First-principles data

| formula | symmetry | system | theory | result | measured |
|---|---|---|---|---|---|
| orthorhombic CrThS3 | Pnma, orthorhombic | (201)-oriented surface | r2SCAN+rVV10 | surface energy 0.99 J m⁻² | - |
| LaCuO3 | Pnma | - | r2SCAN+U | largest site-resolved magnetic moment 0.80 μB; spontaneous magnetization 0.00 T; lowest energy among non-FM spin configurations, referenced to FM -185 meV per magnetic atom | - |
| monoclinic Cu2MnHfS4 | Pm, monoclinic | - | r2SCAN+rVV10 | volume per atom 17.7 Å^3/atom | - |
| Ag2NbSbO6 | C2/m | - | SCAN | enthalpy of formation -1.57 eV per atom | - |
| trigonal NaCaYTe3 | P3m1, trigonal | - | HSE | calculated smallest direct band-gap energy E_g,dir 2.20 eV; calculated electronic band gap E_g with SOC included 1.34 eV | - |
| trigonal LuMgTiH7 | P3m1, trigonal | - | r2SCAN+rVV10 | enthalpy of formation -0.47 eV per atom | - |
| triclinic GeMoO4 | P-1, triclinic | - | r²SCAN | enthalpy of formation -1.92 eV per atom | - |
| PdTiO3 | Cmmm | - | HSE | enthalpy of formation -1.99 eV per atom | - |
| tetragonal TiCo3 | I4/mmm, tetragonal | compare: mixture | RPBE | GGA-RPBE atomic volume 12.19 Å^3/atom; formation energy computed using the RPBE functional -0.180 eV per atom; maximum local magnetic moment (RPBE) 1.34 μB | TiCo3 (Pm-3m): volume 11.80 Å³/atom (diffraction) |
| tetragonal Mg2SiO4 | I-42d, tetragonal | (110)-oriented surface | r²SCAN | surface energy 1.23 J m⁻² | - |
| trigonal Li2Fe2Ru2O9 | P3c1, trigonal | - | HSE | calculated smallest direct band-gap energy E_g,dir 2.16 eV | - |
| monoclinic LaW2N3 | P2/m, monoclinic | - | r²SCAN | volume per atom 13.9 Å^3/atom | - |
| rhombohedral AcAgO2 | R-3m, rhombohedral | - | r²SCAN | rigidity modulus 21 GPa; E 58 GPa | - |
| hexagonal Cd3Ti5N4 | P6_3/mmc, hexagonal | - | r²SCAN | bulk modulus B 148 GPa | - |
| cubic BaSn | Pm-3m, cubic | - | r²SCAN | total magnetic moment per atom 0.00 μB/atom | - |
| Co2O(AsO4) | C2/c | - | r2SCAN+U | bulk modulus B 126 GPa | - |